First-principles data

r2SCAN gives hexagonal Au-Pb compound AuPb (space group P63/mmc) a net moment of 0.0 μB/atom.

r2SCAN gives Tb5AsSe5 (space group C2/m) a product of λ and the phonons' mean square energy of 67.5 meV² and a logarithmic mean energy of the phonons that couple in r2SCAN, with any correction for spin-orbit coupling of 13.7 meV.

HSE06 predicts that hexagonal PbRbIO6 (space group P6322) has a net moment of 0.0 μB/atom.

r2SCAN predicts that perovskite ScYO3 has a bulk modulus of 178 GPa.

r2SCAN gives orthorhombic niobium silicide (NbSi2) (space group Cmcm) a spin polarisation of the current, negative for the minority spin of 0.00 %, a lowest plasma frequency of any direction of 3.63 eV, a highest plasma frequency of any direction of 4.45 eV, a resistivity times mean free path of 15.5 10⁻¹⁶ Ω m², a resistivity times mean free path, along the best axis of 13.4 10⁻¹⁶ Ω m² and a resistivity times mean free path, along the worst axis of 19.3 10⁻¹⁶ Ω m².

r²SCAN+rVV10 predicts that tetragonal CdRb2GeTe4 (space group I-42m) has a shear modulus of 12 GPa and a Young's modulus of 29 GPa.

r2SCAN gives forsterite (Mg2SiO4) (space group Pnma) a bulk modulus of 132 GPa. Experiment gives Mg2SiO4 (Pnma) a bulk modulus of 128 GPa (olivine, ambient-pressure elasticity measurements).

r²SCAN+rVV10 predicts that orthorhombic ZrGeTe3 (space group Pnma) has an energy of formation of -0.6 eV/atom.

r2SCAN gives the (100) facet of monoclinic yttrium molybdenum germanide (Y2Mo3Ge4) (space group P21/c) a work function of 4.1 eV.

r²SCAN+rVV10 gives tetragonal magnesium indium telluride (MgIn2Te4) (space group I-4) a volume of 35 Å³/atom.

Slack's formula on r²SCAN's elastic constants gives rhombohedral silver chromium selenide (AgCrSe2) (space group R3m) a lattice thermal conductivity at 300 K by Slack's formula of 3.09 W/(m K). Experiment gives AgCrSe2 (R3m) a thermal conductivity of 0.55 W/(m K) (polycrystal, 295 K, laser flash diffusivity with DSC heat capacity).

HSE06 with independent particles, at long wavelengths predicts that monoclinic MoBiSbO6 (space group C2) (wavelength: 248) has a long-wave refractive index by independent particles on HSE06's bands of 2.19 and a long-wave birefringence by independent particles on HSE06's bands of 0.091.

r2SCAN predicts that orthorhombic terbium osmium boride (TbOsB2) (space group Pnma) has a spread of the superconducting gap over the Fermi surface in r2SCAN of 48 %, a coherence length without defects of 51.9 nm, a London penetration depth without defects in r2SCAN of 132 nm, a product of λ and the phonons' mean square energy in r2SCAN of 869 meV² and a logarithmic mean energy of the phonons that couple in r2SCAN of 23.2 meV.

a photodiode's simulation (drift-diffusion from r²SCAN and HSE06, with an input set by hand) gives orthorhombic BiSbS3 (space group Pnma) (wavelength: 980, thickness: 1500, diameter: 30, bias: 3, gap: HSE06, bands: hse06, hole mobility: 5.2) (remark: with an input set by hand; for evenly absorbed light, since the calculation absorbs none) a photodiode bandwidth of 0.57 GHz and a saturation current density of 619.7 A/cm².

strained cells' levels (r²SCAN, without spin-orbit coupling) gives SrCaSn (space group Pnma) (temperature: 300, bands: hse06, carriers: electrons, doping: 19) an electrons' deformation potential of 2.5 eV.

r2SCAN predicts that orthorhombic potassium magnesium telluride (K2MgTe2) (space group Ibam) has a density of 3.14 g/cm³, an energy above competing phases of -24 meV/atom and a cohesive energy of 2.84 eV/atom.